DFT results

We ran rev-vdW-DF2 on YAlB₂N₄ [No. 187] and found that its formation energy is 0.34 eV per atom.
We ran PBE on zincblende boron monophosphide (-1.5% uniaxial strain along [111]) (remark: without LO-TO splitting) and found that its highest zone-center phonon frequency is 821 cm⁻¹. Measurements on unstrained BP (zinc blende, F-43m) find a highest zone-centre phonon of 794 cm⁻¹ (300 K, Raman scattering).
When LuScSi₂O₇ [No. 12] (C2 order with 67% unlike pairs) is calculated with mBJ (remark: doubtful), the hole mass (harmonic mean over directions) is 3.089 m_e.
We ran r2SCAN on TaRuCN [No. 156] and found that its volume is 10.9 Å³ per atom.
When cubic lead hafnium oxide (started as Pm-3m) is calculated with PBEsol (remark: doubtful: it includes the strain energy of another functional's geometry), the formation energy is -2.75 eV per atom.
When YZnGaO₄ [No. 160] (+0.8% biaxial strain in the (10-10) plane) is calculated with BLYP (remark: doubtful), the hole mass (harmonic mean over directions) is 1.701 m_e.
When Ge₃Si₃N₈ [No. 6] (-1.5% biaxial strain in the (001) plane) is calculated with r2SCAN, the volume is 11.1 Å³ per atom.
When SbGaPAs [Pmm2] is calculated with r2SCAN, the density of states within about 0.2 eV of the Fermi level is 0.422 states/eV per atom and the mean Fermi velocity is 5.633 10⁵ m/s.
When Ge₃TiO₈ [No. 10] is calculated with r2SCAN, the mean electron effective mass is 0.59 electron masses.
We ran SevenNet-l3i5 (machine-learned potential) on YHF₂ [No. 123] and found that its elastic constant C44 is 3.98 GPa and its Poisson's ratio (Hill average) is 0.357.
We ran r2SCAN+D3(BJ) on InB₇P₈ [No. 25] and found that its volume is 17.6 Å³ per atom.
We ran PBE on Zr₅CuPb₃ [No. 193] (at 1 GPa) and found that its lowest optical phonon at the zone centre (negative if imaginary) is 40.91 cm⁻¹.
We ran PBEsol on α-gallium mononitride (remark: without LO-TO splitting) and found that its highest zone-center phonon frequency is 678 cm⁻¹. Measurements on it find a highest zone-centre phonon of 692 cm⁻¹ (300 K, inelastic x-ray scattering).
We ran PET-OMat-S+D3(BJ) (machine-learned potential) on Cs2Cd3P2Se [P6/mmm] and found that its lowest optical phonon at the zone centre (negative if imaginary) is -100.2 cm⁻¹.
We ran LAK on K₃NaTe₂O₈ [No. 164] and found that its computed band gap is 3.29 eV.
When a 2D sheet of HfSSe (+1.6% uniaxial strain along a shortest lattice vector, other dimensions held) is calculated with SevenNet-0 (machine-learned potential), the energy relative to the unstrained cell is 1.792 meV/atom and the uniaxial stress, positive in tension is 0.892 N/m.